{"formula": "monoclinic ordered Ge₀.₂₅Si₀.₇₅O₂", "sg": "P2/m", "case": "-2.4% uniaxial strain along [100]", "xc": "GGA-PBE", "maximum first-shell bond length around germanium [angstrom]": 1.941, "average Poisson strain [%]": 0.674}
{"formula": "fcc Ir", "sg": "Fm-3m", "case": "at 15 GPa", "xc": "r²SCAN", "average volume per atom [Å³ per atom]": 13.8, "experimental value": "Ir (Fm-3m) at ambient pressure: volume 14.15 Å³/atom (diffraction)"}
{"formula": "Ti", "sg": "P6/mmm", "xc": "GGA-PBEsol", "remark": "doubtful", "cell length c [angstrom]": 2.793, "experimental value": "a = 4.625, c = 2.813 Å (ω, hexagonal, 298 K)"}
{"formula": "titanium(IV) oxide-B", "case": "+2.4% biaxial strain in the (001) plane", "xc": "LDA", "calculated band gap [eV]": 2.71, "experimental value": "TiO2 (TiO2 (B), C2/m): band gap 3.0 eV (n-type)"}
{"formula": "hexagonal ScInO₃", "sg": "P6₃/mmc", "case": "at 4.5 GPa", "xc": "optB88-vdW", "calculated Eg^dir [eV]": 2.576}
{"formula": "rhombohedral diantimony tritelluride (Sb₂Te₃)", "sg": "R3̄m", "xc": "LDA", "incompressibility [GPa]": 46, "experimental value": "bulk modulus 30.2 GPa (powder, high-pressure X-ray diffraction)"}
{"formula": "TiSnS₄", "case": "sheet, +1% biaxial strain in its plane", "xc": "HSE", "calculated band gap [eV]": 0.88}
{"formula": "ScInSe3", "sg": "Cm", "xc": "r2SCAN+rVV10", "mh* (harmonic average over directions) [m₀]": 0.470}
{"formula": "SbVSe4", "case": "sheet", "xc": "GGA-PBE", "remark": "doubtful", "near-EF spin polarization [%]": 38.17}
{"formula": "MoP", "sg": "P-6m2", "xc": "MACE-MPA-0 (machine-learned potential)", "average volume per atom [Å³ per atom]": 14.2, "experimental value": "volume 14.35 Å³/atom (diffraction)"}
{"formula": "hexagonal manganese monoselenide (MnSe)", "sg": "P6₃/mmc", "xc": "GGA-PBEsol", "θD from elastic constants [K]": 295.4, "experimental value": "MnSe (cubic, Fm-3m): Debye temperature 360 K"}
{"formula": "tetragonal RuCoAl₂", "sg": "I4/mmm", "case": "-1% uniaxial strain along [100]", "xc": "revPBE", "density of states within about 0.2 eV of the Fermi energy [states/eV per atom]": 0.501}
{"formula": "tetragonal PtInSn", "sg": "P4̄m2", "xc": "PET-OMat-S (machine-learned potential)", "incompressibility [GPa]": 89}
{"formula": "tetragonal Hf₂ZrTiO₈", "sg": "I4̄2m", "xc": "GGA-PBEsol", "calculated Eg^dir [eV]": 3.486}
{"formula": "tetragonal strontium titanium trioxide (SrTiO₃)", "sg": "P4mm", "xc": "MACE-MPA-0 (machine-learned potential)", "average volume per atom [Å³ per atom]": 12.3, "experimental value": "SrTiO3 (Pm-3m): volume 11.91 Å³/atom (diffraction)"}
{"formula": "hexagonal cesium manganese triiodide (CsMnI₃)", "sg": "P6₃/mmc", "case": "+3.6% shear strain between [1-100] and [0001]", "xc": "GGA-PBE", "largest single-site spin moment (m_max) [Bohr magnetons]": 4.224, "E_strain [meV/atom]": 0.154, "shear stress component [GPa]": 0.034, "experimental value": "unstrained CsMnI3 (P63/mmc): ordered moment 3.7 μB (powder, for Mn, neutron diffraction)"}
{"formula": "orthorhombic ordered W₀.₅Mo₀.₅", "sg": "Ama2", "case": "-1.2% uniaxial strain along [010]", "xc": "r²SCAN", "average volume per atom [Å³ per atom]": 16.0}
{"formula": "tetragonal Sr₂TiIrS₆", "sg": "I4/m", "xc": "PET-OMat-S (machine-learned potential)", "average volume per atom [Å³ per atom]": 21.0}
{"formula": "monoclinic Pb₃SiO₈", "sg": "C2/m", "xc": "GGA-PBEsol", "calculated band gap [eV]": 0.00}
{"formula": "rhombohedral NaSbSe₂", "sg": "R3̄m", "case": "on the lattice of NaAsSe2", "xc": "GGA-PBEsol", "incompressibility [GPa]": 65}
{"formula": "orthorhombic Al₄P₂AsSb", "sg": "Pmm2", "case": "+1% uniaxial strain along [010]", "xc": "r²SCAN", "average volume per atom [Å³ per atom]": 23.2}
{"formula": "cubic Ta₄Ni₂B", "sg": "Fd3̄m", "xc": "GGA-PBE", "average volume per atom [Å³ per atom]": 14.6}
{"formula": "SnSSe", "sg": "P63mc", "xc": "PBE+D3(BJ)", "average volume per atom [Å³ per atom]": 22.8}
{"formula": "rhombohedral LiInNCl", "sg": "R3m", "xc": "PET-OMat-S (machine-learned potential)", "remark": "doubtful: it includes the strain energy of another functional's geometry", "formation energy from the elements [eV atom⁻¹]": -0.70}